Computed values

compound & symmetry & theory & V/N [Å^3/atom] & observed \\
\hline
Li3BP2O8 & P-1 & r²SCAN & 10.0 & volume 9.97 Å³/atom (293 K, diffraction) \\
Fe₃Al₃Ge₂ & P1̄, No. 2 & r²SCAN & 13.6 & - \\